Calculations on SnGeC14 (space group P-4m2) (+1% biaxial strain in the (001) plane) with DFT-PBE yield an energy relative to the unstrained cell of 3.079 meV/atom and a mean in-plane stress, positive in tension of 6.340 GPa.
Calculations on InAl2P2As (space group P3m1) with PET-OMat-S (machine-learned potential) yield a shear modulus (Hill average) of 36.22 GPa, a Young's modulus (Hill average) of 92.14 GPa, an elastic constant C11 of 119.7 GPa, an elastic constant C12 of 41.13 GPa, an elastic constant C13 of 37.04 GPa and an elastic constant C33 of 137.2 GPa.
With PBE+D2, we obtain for ordered NiGe0.5Si0.5 (space group Pmm2) (uniaxial strain ∥ [100]: +2%) a density of states within about 0.2 eV of the Fermi level of 0.321 states/eV per atom and a mean Fermi velocity of 5.728 10⁵ m/s.
Calculations on ordered Ge1.5Si1.5N4 (space group Pm) (biaxial ε∥ = +1.5%, (100) plane) with HSE06@PBE yield a theoretical smallest direct gap of 4.735 eV.
Calculations on MgZnW2O8 (space group P2) (uniaxial strain ∥ [001]: +1%) with HSE06@PBE yield a theoretical band gap of 4.96 eV.
With DFT-PBEsol, we obtain for Ni4MnGe3 (space group I4/mmm) (cell parameters taken from Ni4MnCu3) a density of states within about 0.2 eV of the Fermi level of 0.844 states/eV per atom, a spin polarisation near the Fermi level of -26.87 % and a largest spin moment on one atom of 2.623 μB.
With PBE+D3(BJ), we obtain for Al3B5As8 (space group Pm) a volume of 16.2 Å³ per atom.
With DFT-PBEsol, we obtain for Cd3SnS4 (space group Cmmm) (on the lattice of Cd3ZnS4) a density of states within about 0.2 eV of the Fermi level of 0.144 states/eV per atom.
Calculations on HfW3Mo2N6 (space group C2/m) (-2.4% biaxial strain in the (001) plane) with SevenNet-0 (machine-learned potential) yield a volume of 10.0 Å³ per atom.
Calculations on BST50 (BaSrTi2O6) (space group Fm-3m) (uniaxial strain ∥ [001]: -1%) with CHGNet 0.3.0 (machine-learned potential) yield a volume of 12.7 Å³ per atom.
With DFT-PBEsol, we obtain for silver telluride (Ag2Te) (space group Cmce) a volume of 22.7 Å³ per atom. As measured, Ag2Te (P21/c) has a volume of 22.61 Å³/atom (diffraction).
Calculations on niobium disulfide (NbS2) (space group P63/mmc) with r2SCAN+rVV10 yield a volume of 19.5 Å³ per atom.
With DFT-r2SCAN, we obtain for diplatinum silicide (Pt2Si) (space group P-62m) (uniaxial strain ∥ [0001]: +3.6%) a density of states within about 0.2 eV of the Fermi level of 0.206 states/eV per atom, an energy relative to the unstrained cell of 7.178 meV/atom and a uniaxial stress, positive in tension of 4.208 GPa.
With HSE06@PBE, we obtain for a 2D slab of GeSb2Se2Te2 (uniaxial strain of -0.75% parallel to the shortest primitive vector) (remark: doubtful) an ionization energy of 6.14 eV.
Calculations on ordered RuGe0.5Si0.5 (space group P4/mmm) (biaxial ε∥ = -1%, (110) plane) with DFT-PBEsol yield a density of states within about 0.2 eV of the Fermi level of 0.160 states/eV per atom, an energy relative to the unstrained cell of 3.357 meV/atom and a mean in-plane stress, positive in tension of -4.177 GPa.
Calculations on TiIr3O8 (space group C2/m) with SevenNet-l3i5 (machine-learned potential) yield a lowest optical phonon at the zone centre (negative if imaginary) of 110.7 cm⁻¹.
With GW (G0W0@PBEsol), we obtain for LiInO2 (space group P4/nmm) (-1.5% biaxial strain in the (001) plane) a theoretical band gap of 2.57 eV. Measurements on unstrained LiInO2 (tetragonal, I41/amd) find a band gap of 4.0 eV (powder, UV-vis diffuse reflectance).
With PBE+D3(BJ), we obtain for ReMoS4 (space group P-6m2) a volume of 17.0 Å³ per atom.
Calculations on Co2IrPd2Si5 (space group P4mm) with DFT (LDA) (remark: doubtful: it includes the strain energy of another functional's geometry) yield a formation energy of -0.44 eV per atom.
With DFT-PBEsol, we obtain for ThAu (space group Cmcm) a formation energy of -0.61 eV per atom.
Calculations on Li2TaSbO6 (space group P4/m) (external pressure of 3 GPa) with DFT-PBE yield a change in volume of -1.911 %.
With DFT-PBE, we obtain for AlCo (space group P4/nmm) (remark: doubtful: it includes the strain energy of another functional's geometry) a formation energy of -0.24 eV per atom. Experiment gives AlCo (CsCl type, Pm-3m) a formation enthalpy of -26.4 kcal/mol.
Calculations on ScGaO3 (space group P63/mmc) with RPBE yield a theoretical smallest direct gap of 3.140 eV.
Calculations on tungsten phosphide (WP) (space group P-6m2) with DFT-r2SCAN yield a density of states within about 0.2 eV of the Fermi level of 0.369 states/eV per atom and a mean Fermi velocity of 6.966 10⁵ m/s.